Computed values

r²SCAN predicts that LuScIr6B4 (P6/mmm) has a magnetic moment of 0.00 μ_B/atom.

r2SCAN+rVV10 gives vacancy-ordered double perovskite Cs2TcCl6 (Fm-3m) a magnetic moment of 0.00 μ_B/atom.

r2SCAN+rVV10 gives CdGaAlTe4 (C2221) a magnetic moment of 0.00 μ_B/atom.

r²SCAN predicts that SrMgAl (Imm2) has a magnetic moment of 0.00 μ_B/atom.

PBE predicts that Sn3Ir2Se3 (R-3) has a magnetic moment of 0.00 μ_B/atom.

r²SCAN predicts that UWO6 (R-3) has a magnetic moment of 0.00 μ_B/atom.

PBE predicts that RbSc(SeO3)2 (P63mc) has a magnetic moment of 0.00 μ_B/atom.

r²SCAN gives K2LiBi (Cmcm) a magnetic moment of 0.00 μ_B/atom.

r²SCAN gives alpha-Ti3O5 a magnetic moment of 0.25 μ_B/atom.

r2SCAN+rVV10 gives Cs2BaNb4Se12 (Cm) a magnetic moment of 0.00 μ_B/atom.

r²SCAN gives Lu3PbC (Pm-3m) a magnetic moment of 0.00 μ_B/atom.

r2SCAN+rVV10 predicts that Ca2AsCl (R-3m) has a magnetic moment of 0.00 μ_B/atom.

r2SCAN+rVV10 predicts that NaYSi2O4(OH)4 (P1) has a magnetic moment of 0.00 μ_B/atom.

r2SCAN+rVV10 gives K2HgGeSe4 (I-42m) a magnetic moment of 0.00 μ_B/atom.

r2SCAN+U+rVV10 gives WNCl2 (Cmcm) a magnetic moment of 0.00 μ_B/atom.

r²SCAN predicts that Mn2FeBe3 (P63/mmc) has a magnetic moment of 0.00 μ_B/atom.

PBE predicts that Li10Tl5Bi3Sb2 (R-3m) has a magnetic moment of 0.00 μ_B/atom.

r²SCAN predicts that Er3NiSi5 (P-62m) (remark: 4f moments left out) has a magnetic moment of 0.00 μ_B/atom.

r²SCAN predicts that PtXeF6 (P-1) has a magnetic moment of 0.25 μ_B/atom.

r2SCANh gives CaMg3S4 (Pmn21) a magnetic moment of 0.00 μ_B/atom.

PBE predicts that MnVO3 (R-3) has a magnetic moment of 0.20 μ_B/atom.

r2SCAN+rVV10 gives Zr2SnO2Se4 (P-3m1) a magnetic moment of 0.00 μ_B/atom.

HSE06 gives ZrBeAs2 (P3m1) a magnetic moment of 0.00 μ_B/atom.

r2SCAN+U predicts that BaCo2O4 (I-4) has a magnetic moment of 0.29 μ_B/atom.

r2SCAN+rVV10 predicts that NaInP2 (P21) has a magnetic moment of 0.00 μ_B/atom.

r2SCAN+U predicts that Li2CoCl4 (Fd-3m) has a magnetic moment of 0.00 μ_B/atom. Measurements on Li2CoCl4 (Cmmm) find a saturation moment per atom of 0.34 μB (powder, in a saturating field, 2.5 K, SQUID magnetisation at 70 kOe).

r2SCAN+rVV10 gives matlockite-type BaIF (P4/nmm) a magnetic moment of 0.00 μ_B/atom.

r2SCAN+rVV10 gives KAg2TaS4 (Ama2) a magnetic moment of 0.00 μ_B/atom.

r²SCAN gives ZrRh (Pnma) a magnetic moment of 0.00 μ_B/atom.

PBE predicts that LaPt2Al3 (P6/mmm) has a magnetic moment of 0.00 μ_B/atom.

r²SCAN predicts that Pd2Au7P (Cmcm) has a magnetic moment of 0.00 μ_B/atom.

r²SCAN predicts that YCo2B6 (Immm) has a magnetic moment of 0.00 μ_B/atom.